Computed values

Formula	Symmetry	System	Method	Remark	Result	measured
TaVSe5	I4mm	at 1.5 GPa	DFT (PBEsol)	-	magnetic moment per atom 0.00 μB per atom	-
Sc6NiTe2	P-62m	-	DFT-LDA	-	V/N 20.2 Å^3/atom	-
Ti2NbN3	Pmmn	-	DFT (PBEsol)	-	V/N 9.7 Å^3/atom	-
MnFeNi6	P4/mmm	-	MEAM (force field)	without LO-TO splitting	highest optical phonon frequency at Γ 306 cm⁻¹	-
TiMoN2	P-6m2	P-6m2 order with 12% unlike pairs	DFT (PBEsol)	-	DOS near E_F (about ±0.4 eV) 0.437 states/eV per atom	-
Sr3P2As4Cl4	P3m1	-	DFT-LDA	doubtful: it includes the strain energy of another functional's geometry	E_f -0.91 eV per atom	-
Ba3B2As4	P2_12_12_1	+2% biaxial strain in the (010) plane, other dimensions held	DFT (PBEsol)	doubtful	strain energy 4.536 meV/atom	-
ordered In0.25Ga0.5Al0.25Sb0.5As0.5	Cm	at 0.5 GPa	PET-MAD-S 1.6 (machine-learned potential)	-	V/N 27.1 Å^3/atom	-
SnTi2O6	C2	-	WC	-	V/N 16.7 Å^3/atom	-
ZrSiGeO6	P2	-	DFT-LDA	-	electron band mass 0.67 m_0	-
RuSi2	I4/mmm	on the lattice of RuAl2	AM05	-	DOS near E_F (about ±0.2 eV) 0.765 states/eV per atom; average Fermi velocity 4.501 10⁵ m/s	-
ordered Hf0.25Ti0.75Si	Pmmm	-	DFT (PBEsol)	-	E_f -0.59 eV per atom	-
SnSSe	-	two-dimensional (2D) nanosheet	MS2	doubtful	EA 5.23 eV	-
VWO5	I4mm	on the lattice of HfWO5	DFT (PBE)	-	DOS near E_F (about ±0.2 eV) 0.348 states/eV per atom; spin polarization ratio near the Fermi energy 91.81 %; largest atomic spin magnetic moment 1.058 Bohr magnetons	-
Hf2TiO6	P-3m1	-	SCAN	-	m_h* (harmonic average over directions) 0.691 m_0	-
GdEu2Ni7B2	P6_3/mmc	-	PBE+U	-	E_f -0.33 eV per atom	-
zinc blende gallium(III) arsenide	F-43m	+2% biaxial strain in the (110) plane	PBE+D3	-	V/N 24.5 Å^3/atom	unstrained GaAs (F-43m): volume 22.59 Å³/atom (diffraction)
Ca2NiO3F	P4/nmm	-	PBE+U	-	magnetic moment per atom 0.14 μB per atom	-
3R-tungsten diselenide	-	at 3 GPa	GFN1-xTB (tight binding)	-	calculated E_g 0.89 eV	WSe2 (2H, P63/mmc) at ambient pressure: band gap 1.2 eV
PtPdSi2	Pmc2_1	-	RPBE	doubtful: the k-mesh, or the interpolation on it, may be too coarse	DOS near E_F (about ±0.2 eV) 0.255 states/eV per atom	-
Co2AlBi	P2_1	+0.5% uniaxial strain along [010]	DFT (PBE)	-	longest Al bond length in the first coordination shell 2.786 Å; average transverse strain -0.181 %	-
CaV2O6	C2/m	at 3 GPa	DFT (PBE)	-	crystallographic density D_x 3.274 g/cc; nearest-neighbor distance averaged over all atoms 1.783 Å; shortest center-to-vertex distance in the Ca coordination polyhedron 2.305 Å; longest Ca bond length in the first coordination shell 2.349 Å; volumetric change -14.40 %	-
manganese(II) sulfide (MnS)	P6_3mc	at 2 GPa	r2SCAN meta-GGA	doubtful	DOS near E_F (about ±0.2 eV) 0.693 states/eV per atom; average Fermi velocity 2.744 10⁵ m/s	-
gallium orthophosphate (GaPO4)	I-4	-	HSE06 hybrid DFT	-	calculated minimum vertical band gap 6.774 eV	GaPO4 (P3121): band gap 7.1 eV